Computed values

Within r2SCAN, CoVS₃ (space group P2₁/m, no. 11) is found to have a calculated bandgap of 0.0 eV.
PrFeSi₂ (space group Cmcm, no. 63) was studied in PBEsol, where its cell volume per atom equals 16 Å³ per atom. In the lab, it shows a volume of 17.55 Å³/atom (diffraction).
VMnCr (space group Cmmm) (1 + 1 superlattice) was studied in TM, where its density of electronic states g(E) within roughly 0.4 eV on either side of the Fermi level equals 0.826 states/eV per atom.
Within LDA, Ag₂In (space group Cmcm, no. 63) is found to have a density of electronic states g(E) within roughly 0.4 eV on either side of the Fermi level of 0.279 states/eV per atom.
Ga4PN2Sb (space group I-4) was studied in PBEsol, where its E_f equals -0.2 eV per atom.
Within PBEsol+DMFT, WMnO₄ (space group Cmcm, no. 63) (remark: not the ground state) is found to have a largest long-lived d-shell local moment in the paramagnetic state of 4.811 Bohr magnetons and a largest unscreened (instantaneous) d-shell local moment of 4.830 Bohr magnetons.
Within PBEsol, Ba₂CaIn₂Sb₄ (space group C2/m, no. 12) is found to have a cell volume per atom of 32 Å³ per atom.
Within PBEsol+DMFT, ScTiAu₂ (space group Pmm2, no. 25) ((3,3) superlattice) is found to have a largest long-lived d-shell local moment in the paramagnetic state of 0.625 Bohr magnetons, a largest unscreened (instantaneous) d-shell local moment of 1.754 Bohr magnetons and a quasiparticle mass enhancement of 1.429.
Ti₂As (space group I4/mmm, no. 139) was studied in PBEsol, where its E_f equals -0.9 eV per atom.
xenotime-type DyAsO₄ was studied in TASK, where its maximum local spin moment equals 4.819 Bohr magnetons.
Pb2H2O2ClBr (space group P3m1) was studied in HSE06, where its threshold energy for strong absorption (10 per micrometer) equals 4.553 eV, its spectral reflectance at 589 nm equals 13.01 %, its index of refraction n for 589 nm light equals 2.128, its extinction coefficient at 589 nm equals 0.000, its index of refraction n for 193 nm light equals 2.341 and its extinction coefficient at 193 nm equals 1.482.
Within RPA@PBEsol, RhCu₃ (space group I4/mmm, no. 139) (remark: doubtful: it includes the strain energy of another functional's geometry) is found to have an E_f of 0.0 eV per atom.
Within r2SCAN, Co₂Ni₂SnSi (space group Pmc2₁, no. 26) ((1,1) superlattice) is found to have a spin polarisation of the electronic states near the Fermi level of -26.48 % and a maximum local spin moment of 1.261 Bohr magnetons.
Within PBEsol, Sc₂C (space group Fd3̄m, no. 227) is found to have a density of electronic states g(E) within roughly 0.4 eV on either side of the Fermi level of 0.799 states/eV per atom.
Mo₂CoCu (space group Pmm2, no. 25) was studied in PET-OMat-S (machine-learned potential), where its E_f equals 0.2 eV per atom.
α-Ta was studied in MS-B86bl, where its cell volume per atom equals 18 Å³ per atom. In the lab, Ta (Im-3m) shows a volume of 18.01 Å³/atom (diffraction).